formula & symmetry & system & theory & remark & result & experimental value \\
\hline
ordered AlAs0.5P0.5 & #156 & neutral antisite P on the As sublattice (site 2 of 3), pure-element reservoirs, 48-atom supercell & DFT (LDA) & doubtful & E_f -0.29 eV & - \\
(11-20)-oriented KAsF6 surface & #148 & film thickness 3.7 Å & HSE06@PBE & - & ionization potential 11.23 eV & - \\
C & - & substitutional N dopant in a sheet, 1 in every 32 substituted & RPBE & doubtful & work function 3.10 eV & - \\
W3SiC4 & #215 & - & DFT (r2SCAN) & - & density of states within about 0.4 eV of the Fermi energy 0.455 states/eV per atom & - \\
tetragonal PbO & - & two-dimensional (2D) nanosheet, 1-layer & rev-vdW-DF2 & - & E_f -1.18 eV/atom & - \\
2H-LaBr2 & #194 & two-dimensional (2D) nanosheet, 2-layer slab & PBE+D3(BJ) & - & mean nearest-neighbour (NN) spacing 3.037 Å; separation of the outermost nuclei along the surface normal 10.73 Å; average interlayer spacing 6.881 Å & - \\
(11-20)-oriented ordered Mg0.5Zn0.5S0.75Se0.25 surface & #156 & film thickness 5.9 Å & optB88-vdW & - & calculated min. direct gap 2.860 eV & - \\
HfZrSnSe6 & P312 & - & PBE+D3(BJ) & doubtful & single-crystal elastic constant C44 9.84 GPa; VRH Poisson's ratio 0.258 & - \\
(010)-oriented PtNiSi2 surface & #26 & film thickness 17.3 Å & DFT (r2SCAN) & - & mean nearest-neighbour (NN) spacing 2.317 Å; extent of the slab's atomic coordinates along the surface normal 16.16 Å; min. internuclear distance 2.265 Å & - \\
SiC & I-4m2 & N substituting for C, under +1% of biaxial strain in the (001) plane, 1 in 27 & DFT (PBEsol) & - & substitution energy -0.97 eV & - \\
hexagonal ReB2 & - & Ga on the B site, 1 in every 16 substituted & DFT (r2SCAN) & - & lattice parameter a 2.946 Å; c-axis length 7.589 Å; average bond length at the dopant site (3 nearest neighbors) 2.024 Å; relative change in mean atomic volume 4.367 % & - \\
NaAuTe & #194 & - & DFT (PBE) & - & volume per atom 27.8 A^3/atom & volume = 25.54 Å³/atom (diffraction) \\
BaReO3 & #221 & Nb on the Re site, x_Nb = 25% & DFT (PBE) & - & lattice parameter a 4.068 Å; average bond length at the dopant site (6 nearest neighbors) 2.018 Å; relative change in mean atomic volume 1.101 % & - \\
ordered ZnS0.5Se0.5 & #186 & P on the S site, 1 in every 8 substituted & PBEsol+D3(BJ) & doubtful: it includes the strain energy of another functional's geometry & substitution energy 2.63 eV & - \\
ordered In0.5Al0.5P0.5Sb0.5 & #160 & - & DFT (PBE) & - & lattice parameter a 3.805 Å; c-axis length 21.65 Å & - \\
MgO & #139 & N on the O site, biaxial ε∥ = +0.8% on (001), doping level 1/27 & r²SCAN+D3(BJ)-ATM & - & net spin magnetisation per cell 1 μ_B; largest local spin magnetic moment μ_spin 0.581 μ_B & - \\
CdI2-type SnSe2 & - & two-dimensional (2D) nanosheet, 1-layer & PBEsol+D3(BJ)+SOC & - & ionization potential 5.93 eV & - \\
CrSiTe3 & - & neutral antisite Cr on the Si sublattice in a sheet, 30-site supercell & HSEsol & doubtful & E_vac − E_CBM 4.96 eV & - \\
(100)-oriented Cs3BrI2 surface & #65 & film thickness 12.6 Å & DFT (PBEsol) & - & ionization potential 4.83 eV & - \\
ScInN2 & P4/mmm & (110) surface, 6.8 Å film & DFT (PBEsol) & - & surface formation energy 1.07 J m⁻² & - \\
ordered Hf0.5Ti0.5SSe & #6 & - & PBE+D3(BJ) & - & E_f -1.38 eV/atom & - \\
ZnPbNP & #156 & - & DFT (PBEsol) & - & density of states within about 0.2 eV of the Fermi energy 0.350 states/eV per atom; average vF 3.600 10⁵ m/s & - \\
(11-20)-oriented WC-type NbN surface & - & film thickness 14.6 Å & r²SCAN+rVV10 & - & surface formation energy 3.54 J m⁻² & - \\
CrN & P-6m2 & (11-20) surface, 5.3 Å film & DFT (PBEsol) & doubtful & density of states within about 0.2 eV of the Fermi energy 0.810 states/eV per atom & - \\
Ba2SrTi3O9 & #25 & neutral missing Ti atom (site 2 of 2), 30-site supercell & DFT (LDA) & doubtful: the moment doesn't fit the electron count, so bands are partly filled on this k-mesh & net spin magnetisation per cell 3.826 μ_B; largest local spin magnetic moment μ_spin 0.565 μ_B & - \\
CdMg2O3 & #119 & Cu on the Mg site, x_Cu = 25% & DFT (PBE) & - & lattice parameter a 3.494 Å; c-axis length 13.29 Å; average bond length at the dopant site (4 nearest neighbors) 2.008 Å; relative change in mean atomic volume -1.073 % & - \\
(11-20)-oriented ordered In0.4Al0.6P0.4As0.6 surface & #160 & film thickness 4.1 Å & PET-OMat-S (machine-learned potential) & - & surface formation energy 0.50 J m⁻² & - \\
CaPbSn2 & P2/m & neutral Sn vacancy (site 1 of 4), 24-atom cell, from the pure elements & MACE-MPA-0 (machine-learned potential) & - & E_f 0.67 eV & - \\
Sn2SSe3 & C2/m & sheet, 2 layers & rSCAN & doubtful & effective mass of electrons 0.33 m_0 & - \\
SnSi5C6 & #156 & P on the Si site (site 1 of 5), 1 in every 15 substituted & DFT (PBE) & - & lattice parameter a 3.175 Å; c-axis length 15.61 Å; average bond length at the dopant site (4 nearest neighbors) 1.861 Å; relative change in mean atomic volume -0.576 % & - \\
ordered Mg1.5Zn0.5In & #38 & - & DFT (PBEsol) & - & density of states within about 0.4 eV of the Fermi energy 0.386 states/eV per atom & - \\
(110)-oriented B1 ScS surface & - & film thickness 3.6 Å & DFT (LDA) & - & work function 3.37 eV & - \\